Computed values

ScHfMo4 in F-43m; HSE06 hybrid DFT; volume 18 Å³ per atom
Nb<sub>2</sub>Ge in P4/nmm; rev-vdW-DF2; volume 17 Å³ per atom
ZrIrCu in Cmcm, under an applied pressure of 5 GPa; SevenNet-0 (machine-learned potential); volume 16 Å³ per atom
YPd<sub>2</sub>Al<sub>3</sub> in P6/mmm, -1.5% biaxial strain parallel to (10-10); DFT (PBEsol); volume 17 Å³ per atom
CsAgPbF<sub>6</sub> in P312; optB88-vdW (remark: doubtful: it relaxed to a cell whose proportions differ from the given one's by over 8%); volume 22 Å³ per atom
KAgC2 in P4/mmm, -2.25% biaxial strain in the (110) plane; r2SCAN+D3(BJ)-ATM; volume 22 Å³ per atom
Cs<sub>2</sub>RhClBr<sub>5</sub> in I4mm; HSE06 hybrid DFT; volume 36 Å³ per atom
MgInZr<sub>8</sub>Au<sub>2</sub> in I4/mmm; HISS; volume 22 Å³ per atom
CdHg<sub>3</sub>Te<sub>4</sub> in R3m, under an applied pressure of 1.5 GPa; DFT (PBEsol); volume 33 Å³ per atom
NbNiGe in I4/mmm; r2SCAN meta-GGA; volume 14 Å³ per atom
NbMo<sub>2</sub>C<sub>2</sub> in R-3m; r2SCAN meta-GGA; volume 12 Å³ per atom
CaGa<sub>2</sub>Se<sub>4</sub> in Cccm; PET-MAD-S 1.6 (machine-learned potential); volume 25 Å³ per atom [experimental value: CaGa2Se4 (Fddd): volume 25.00 Å³/atom (diffraction)]